First-principles data

Crystal & Space group & Method & Remark & Heat of formation [eV atom⁻¹] & expt. \\
\hline
CaF6LiLu & #143 & GGA-PBEsol & - & -3.77 & - \\
Pb3Te5Zn2 & #166 & GGA-PBEsol & - & -0.25 & - \\
B4CoFe2Ni & #38 & PET-OMat-S (machine-learned potential) & - & -0.33 & - \\
Fe10Ga5Sn & #71 & DFT-LDA & doubtful: it includes the strain energy of another functional's geometry & -0.06 & - \\
BaNiSi & #198 & PET-OMat-S (machine-learned potential) & - & -0.40 & - \\
AlHfMgO6Sc & #146 & RPA@r2SCAN & - & -3.49 & - \\
CaGeO7SiZr & #1 & DFT-LDA & doubtful: it includes the strain energy of another functional's geometry & -3.08 & - \\
1T-PdS2 & - & vdW-DF-cx & - & -0.51 & PdS2 (Pbca): formation enthalpy = -78 kJ/mol (give or take 0.044, at 298 K) \\
Ag3Ni6PdSn2 & #164 & SOGGA & doubtful: it includes the strain energy of another functional's geometry & -0.03 & - \\
Ca5Mg4Al & P4/mmm & r2SCAN+SOC & - & -0.11 & - \\
Sc2SeTe2 & #160 & DFT-LDA & doubtful: it includes the strain energy of another functional's geometry & -1.38 & - \\
FePbSn & #46 & r2SCAN meta-GGA & doubtful: it includes the strain energy of another functional's geometry & 0.27 & - \\
GeSnPAs & I212121 & HSE06 hybrid DFT & doubtful: it includes the strain energy of another functional's geometry & 0.19 & - \\
In3Ni3RuTi & #38 & WC & doubtful: it includes the strain energy of another functional's geometry & -0.16 & - \\
CoIr3Ru2 & #38 & rSCAN & doubtful: it includes the strain energy of another functional's geometry & 0.04 & - \\
AsCl6Cs2Cu & #225 & HSE06 hybrid DFT & - & -1.25 & - \\